| Crystal | Space group | System | expt. | Functional | Remark | Result |
|---|---|---|---|---|---|---|
| (100) ordered In$_{0.5}$Ga$_{0.5}$Sb surface | Pmn2$_{1}$, No. 31 | t$_{film}$ = 4.5 Å | - | r²SCAN | - | ionization potential 5.0 eV |
| (110) HfMgN$_{2}$ surface | I-42d, No. 122 | t$_{film}$ = 5.1 Å | - | PET-OMAD-S (machine-learned potential) | - | surface energy 1.8 J/m² |
| Fe2PtPd | Cmmm | - | - | GGA-PBEsol | - | lattice constant a 5.351 Å; length of lattice vector b 7.422 Å; length of lattice vector c 2.674 Å |
| Al$_{3}$PAs$_{2}$ | P3m1, No. 156 | neutral antisite P on the As sublattice (site 1 of 2), 54 atoms per supercell | - | GGA-PBE | - | theoretical maximum gap around the Fermi energy 1.438 eV; theoretical gap between the highest occupied and lowest unoccupied levels 1.438 eV |
| SnSi$_{2}$Ge$_{3}$ | I-4m2, No. 119 | - | - | PET-OMat-S (machine-learned potential) | - | V/N 24 Å³ per atom |
| Ga$_{2}$CdO$_{4}$ spinel | - | neutral antisite Cd on the Ga sublattice, 28-site supercell, all Δμ = 0 relative to the elemental phases | - | r²SCAN | - | defect formation energy 4.0 eV |
| Ga3PN2 | Cmc21 | - | - | GGA-PBE | - | highest Gamma-point phonon wavenumber of the calculated cell 584.1 cm^-1; formation energy referenced to the P3m1 phases of GaP and GaN 118.8 meV per atom |
| Mg3P2 | P-3m1 | neutral Mg vacancy (6-fold site), 30-atom cell, Mg-rich | - | r²SCAN | doubtful | defect formation energy 3.7 eV |
| YHg | Pm-3m | - | a = 3.68 Å (diffraction) | r²SCAN | - | lattice constant a 3.706 Å; crystallographic density D$_{x}$ 9.442 g/cc; mean nearest-neighbour distance 3.210 Å; minimum distance between any two atoms 3.210 Å |
| (001) rock-salt PbSe surface | - | t$_{film}$ = 18.3 Å | - | PET-OMat-S (machine-learned potential) | - | surface energy 0.1 J/m² |
| CdI2-type H$_{2}$ZnO$_{2}$ | - | freestanding sheet, 4-layer | - | PET-MAD-S 1.6+D3(BJ) (machine-learned potential) | - | cleavage energy 0.6 J/m² |
| MnPtSb | F-43m | (110) surface, 6.6 Å film | - | GGA-PBEsol | - | maximum local spin moment 4.266 Bohr magnetons |